Benchmark for BaFeO3 (Pm-3m)

### Lattice constant a
| source | value | notes |
|---|---|---|
| PBEsol | 3.884 Å | calculated |
| LDA | 3.838 Å | calculated |
| measured | 3.97 Å | cubic perovskite, powder |

### Bulk modulus
| source | value | notes |
|---|---|---|
| MACE-MPA-0 (machine-learned potential) | 131.6 GPa | calculated |
| LDA | 181.5 GPa | calculated |
| PBEsol | 161 GPa | calculated |
| r2SCAN | 160.4 GPa | calculated |
| measured | 120 GPa | powder X-ray diffraction in a diamond-anvil cell to 50 GPa |

### Net moment
| source | value | notes |
|---|---|---|
| HSEsol | 0.8 μB/atom | calculated |
| PBEsol+SOC | 0.694 μB/atom | calculated |
| r2SCAN | 0.8 μB/atom | calculated |
| WC | 0.701 μB/atom | calculated |
| BEEF-vdW | 0.719 μB/atom | calculated |
| PBE | 0.713 μB/atom | calculated |
| PBEsol | 0.714 μB/atom | calculated |
| LDA | 0.669 μB/atom | calculated |
| LDA+U | 0.799 μB/atom | calculated |
| measured | 0.7 μB | saturation moment per atom, cubic perovskite, powder, in a saturating field, magnetisation |